Calculated properties

Crystal & Symmetry & System & Functional & Remark & Result & experiment \\
\hline
NbWS2Te2 & P3m1 & neutral W-on-Nb antisite, 24-atom cell & PBE+D3(BJ) & - & mean outward shift of the defect site's first shell of neighbours -0.034 Å; largest shift of a host atom 0.086 Å & - \\
IrPtAl$_3$ & P3m1 & (11-20) face, thickness t = 6.3 Å & WC & - & density of states within about 0.2 eV of the Fermi level 0.450 states/eV per atom & - \\
GeSb$_2$Se$_2$Te$_2$ & R-3m & - & PBEsol & doubtful & density of states within about 0.2 eV of the Fermi level 0.113 states/eV per atom & - \\
MnSn$_2$ & I4/mcm & (101) face, thickness t = 8.2 Å & PBEsol & - & work function 4.34 eV & - \\
MgPb$_3$ & P-6m2 & (11-20) face, thickness t = 5.3 Å & optB88-vdW & - & work function 3.81 eV & - \\
KNaLi$_2$Se$_2$ & P4mm & P$_{Se}$ defect (site 1 of 2), biaxial ε$_∥$ = +1% on (001), 6.25% P & PBE & - & net spin moment of the cell 1 μB; largest spin moment on one atom 0.385 μB & - \\
CdHgS$_2$ & P3m1 & (11-20) face, thickness t = 4.2 Å & HSE06@PBE & - & ionization potential 6.51 eV & - \\
HgTe & I-4m2 & (100) face, thickness t = 8.8 Å & PET-OMat-S (machine-learned potential) & - & surface energy 0.11 J/m² & - \\
TiMo$_2$ & P2$_1$/m & - & PBEsol & - & shortest distance between two atoms 2.653 Å & - \\
Cs$_2$CaHgF$_6$ & Fm-3m & - & SevenNet-l3i5 (machine-learned potential) & - & shear modulus (Hill average) 16.85 GPa; Young's modulus (Hill average) 44.97 GPa; highest zone-centre vibration of the computed cell 438.4 cm⁻¹; energy of mixing from CsHgF3 and CsCaF3 in the Pm-3m structure 11.40 meV/atom & - \\
SnSi$_2$CGe$_2$ & Imm2 & (010) face, thickness t = 5.8 Å & PBEsol & - & work function 4.86 eV & - \\
KAgSb$_2$S$_4$ & C2 & (100) face, thickness t = 10.2 Å & r²SCAN & - & ionization potential 5.15 eV & - \\
SnSTe & P3m1 & 2D form, 3-layer & rev-vdW-DF2 & doubtful & work function 5.06 eV & - \\
Nb$_2$CO & P-6m2 & - & PBE & - & volume 11.4 Å³ per atom & - \\
MgZnGe$_2$Sb$_4$ & I-4 & neutral V$_{Ge}$ defect (site 2 of 2), 32-atom supercell & HSEsol & doubtful & net spin moment of the cell 0.000 μB & - \\
KNa$_2$Cl$_3$ & Immm & (010) face, thickness t = 14.8 Å & PBEsol & - & mean distance to the nearest neighbour 2.837 Å; distance between the film's outermost nuclei 12.03 Å; shortest distance between two atoms 2.776 Å & - \\
rutile SnO$_2$ & - & (001) face, thickness t = 4.8 Å & PBEsol & - & ionization potential 6.25 eV & SnO2 (rutile, P42/mnm): ionisation energy = 8.5 eV \\
IrPdGe & P4/nmm & (100) surface, 7.8 Å film & PBE & - & work function 4.86 eV & - \\
In2ScGaAl2N6 & Cm & - & LAK & doubtful: it includes the strain energy of another functional's geometry & energy of mixing from InGaAlN3 and InScAlN3 in the Cm structure 5.904 meV/atom & - \\
natrite (Na$_2$CO$_3$) & - & - & HSEsol & - & calculated widest gap near the Fermi level 5.893 eV; calculated gap between filled and empty levels 5.893 eV & - \\
TiGeSi2C2Sn2 & P3m1 & - & PBEsol & doubtful: it includes the strain energy of another functional's geometry & formation energy 0.57 eV per atom & - \\
W$_3$S$_3$TeSe$_2$ & Cm & 2D form, 2-layer & HSE06@PBE & - & calculated band gap 1.05 eV & - \\
Lu$_2$IrAgBi$_2$ & R3m & - & PBE & - & density of states within about 0.4 eV of the Fermi level 0.162 states/eV per atom & - \\
Ge$_3$N$_4$ & I-43d & C$_{N}$ defect, 1 in every 16 substituted & PBE+D3 & - & net spin moment of the cell 1 μB; largest spin moment on one atom 0.424 μB & - \\
LuAl$_3$O$_6$ & Cm & - & PBE & - & mean electron effective mass 0.37 electron masses & - \\
SnPb3I8 & P-3m1 & - & PBE+D3(BJ) & - & density 5.866 g/cm³; mean distance to the nearest neighbour 3.212 Å; lattice constant a 9.072 Å; lattice constant c 6.972 Å; mean distance from Pb to its 6 nearest neighbours 3.238 Å; mean distance from Sn to its 6 nearest neighbours 3.194 Å & - \\
W$_2$MoSi$_4$Ge$_2$ & C2 & - & PBE & - & formation energy -0.13 eV per atom & - \\
W2Mo2S5Se3 & - & sheet & LDA & doubtful & ionization potential 5.60 eV & - \\
KCuMnS$_2$ & I-4m2 & (100) face, thickness t = 5.8 Å & PBEsol & - & work function 3.76 eV & - \\
β-GaS & - & 2D form, 1-layer-thick film & rev-vdW-DF2 & - & ionization potential 6.46 eV & GaS (P63/mmc): ionisation energy = 6.5 eV (ultraviolet photoemission in ultrahigh vacuum) \\
Si2CGe & Pmn21 & P substituting for C, 12.5% P & PBE & - & density of states within about 0.4 eV of the Fermi level 0.106 states/eV per atom & - \\
Mn$_3$Ir & P6$_3$/mmc & (10-10) face, thickness t = 4.5 Å & PBEsol & doubtful & work function 5.08 eV & - \\